Computed values

compound  space group  system  experimental value  method  remark  result
NdZnAsO  P4/nmm  -  -  AMSET (on r²SCAN's bands)  -  electron mobility μn in the solar cell 120.6 cm² V⁻¹ s⁻¹; μp in the cell 36.9 cm² V⁻¹ s⁻¹
Ti5Sn3  P63/mcm  (11-22) surface plane  -  r2SCAN  -  electron work function 4.0 eV
wolframite-type magnesium tungsten oxide  P2/c  (0 1 0) surface plane  -  r2SCAN  -  ionisation energy 7.3 eV
Mn3Pt7  C2/m  -  -  r2SCAN  -  heat of formation -0.5 eV per atom
FeNiSb4  P21/c  -  -  r2SCAN  -  modulus of rigidity 53 GPa; Young's modulus E 132 GPa
half-Heusler ScRhTe  -  -  -  the RPA on a second structure type (on r²SCAN's orbitals)  -  ΔE_RPA (ZrBeSi-type phase − this phase) 333 meV per atom; absolute RPA energy difference relative to the ZrBeSi-type structure 333 meV per atom
CaLaCrTiO6  Pc  -  -  derived from the RPA on the spins' coupling (on r²SCAN+U's orbitals)  -  RPA stabilization energy of the lowest antiferro- or ferrimagnetic order over FM 8.4 meV per magnetic atom
In2GeS  I-42d  -  -  r2SCAN  -  net spin moment 0.0 Bohr magnetons per atom
Ga4Al2O9  P-1  -  -  a fit to the RPA's screening (on r²SCAN's bands)  -  range-separation parameter μ 1.45 Å⁻¹
Li6Sn2O7  P-1  ion: Li, by: vacancy, directions: 1  -  a search for hops corrected in HSE06 (with a learned potential, which alone relaxed some or all structures)  -  Li vacancy migration barrier along the lowest-energy path (HSE06) 0.87 eV
SrZrN2  R-3m  -  -  HSE06  -  calculated min. direct gap 1.73 eV
CaCu4In  F-43m  -  -  the RPA on formation and cohesion (on r²SCAN's orbitals)  -  RPA cohesive energy 3.03 eV per atom
SrPd2Ge2  I4/mmm  -  -  r2SCAN  -  bulk modulus 84 GPa
ScGaO3  P63/mmc  -  -  GW (G0W0 from r²SCAN)  -  calculated energy band gap 5.3 eV
delafossite copper(I) gallium oxide  -  -  -  r²SCAN+U+rVV10  -  modulus of rigidity 63 GPa; Young's modulus E 168 GPa
Y2GaP  Cmcm  -  -  r2SCAN  -  calculated energy band gap 0.0 eV
Cu2GeTe2Se  Cc  -  -  r2SCAN  -  calculated energy band gap 0.0 eV
Bi2NiO6  P-31m  -  -  r²SCAN+U  -  modulus of rigidity 52 GPa; Young's modulus E 138 GPa
BaInAlTe4  I222  -  -  derived from the RPA on the volume (on r²SCAN's orbitals)  -  density (RPA) 5.19 g/cm^3
LaRhGe  P21/c  -  -  r2SCAN  -  bulk modulus 80 GPa
Sr2CoSi2O7  C2/c  -  -  PBEsol+DMFT at 600 K, paramagnetic  -  largest DMFT instantaneous on-site magnetic moment (z component) 2.89 μB; max. long-lived local moment mz (DMFT, PM phase) 2.90 μB; paramagnetic DFT+DMFT gap 4.63 eV
Rh2O3(II)-type aluminium oxide  -  -  Al2O3 (phase not stated): formation enthalpy -1669.8 kJ/mol (298 K)  r²SCANh  -  heat of formation -3.2 eV per atom
CaMg2Ni9  R-3m  -  -  r²SCAN+DMFT at 600 K with a fixed double counting  -  DMFT magnetic-ion character of the band-edge states (lesser of the two edge values, 0 if there is no gap or a broad band defines it) 0.00 %
Mn5Co6Si  Immm  -  -  r2SCAN  -  modulus of rigidity 128 GPa; Young's modulus E 321 GPa
La12Ni6Ga  Im-3  -  -  r2SCAN  -  net spin moment 0.0 Bohr magnetons per atom
MgAu2SnS4  P-42m  -  -  r2SCAN  -  heat of formation -0.5 eV per atom
BaGe7P12  R-3  (12-32) surface plane  -  r2SCAN  perhaps lowered by a distortion  surface energy 0.0 J m⁻²
SmGa2  P6/mmm  (11-22) surface plane  -  r2SCAN  -  surface energy 1.3 J m⁻²
NdNi2Cd20  Fd-3m  -  -  r²SCAN+DMFT at 600 K with a fixed double counting, paramagnetic  4f levels left out; 4f moments left out  DMFT gap in the paramagnetic phase 0.0 eV; m*/m_band (DMFT) 1.05; DMFT electronic specific heat coefficient per formula unit 19.8 mJ/(mol K²); largest DMFT instantaneous on-site magnetic moment (z component) 0.86 μB; max. long-lived local moment mz (DMFT, PM phase) 0.05 μB
NaHf2VF11  C2/m  -  volume 14.25 Å³/atom (diffraction)  r²SCAN+U  -  average volume per atom 14 Å^3/atom
MgIn2Se2S2  R-3m  -  -  r²SCAN+rVV10  -  volumetric mass density 4.43 g/cm^3; E_hull (compound itself excluded from the hull) 9 meV per atom; atomization energy per atom 3.65 eV per atom
defect chalcopyrite zinc indium telluride  -  (1 0 2) surface plane  -  r²SCAN+rVV10  -  surface energy 0.5 J m⁻²